Computed values

Crystal & Space group & System & Theory & Remark & Calculated band gap Eg [eV] & measured \\
\hline
LaRhIn5 & P4/mmm & - & HISS+SOC & - & 0.00 & band gap = 0 eV (a metal, no gap) \\
Ta2Rh2In & I4/mmm & - & LDA (VWN) & - & 0.00 & - \\
La3GeTe2 & P-3m1 & - & HSE06 & - & 0.00 & - \\
ilmenite-type ZnTiO3 & R-3 & -1.2% biaxial strain in the (0001) plane & LDA & - & 3.01 & unstrained ZnTiO3 (R-3): band gap = 3.1 eV \\
MnMgC2O6 & R-3 & - & LDA+U & - & 3.50 & - \\
GaAl3P2Bi2 & R3m & -0.75% (0001) biaxial strain & HSE03 & - & 0.00 & - \\
PbSiP2 & I-42d & - & PBEsol & doubtful: the gap is so narrow that the bands may be crossed or inverted & 0.05 & - \\
In2GaN2As & P3m1 & +3% shear strain between [1-100] and [11-20] & TASK & - & 0.00 & - \\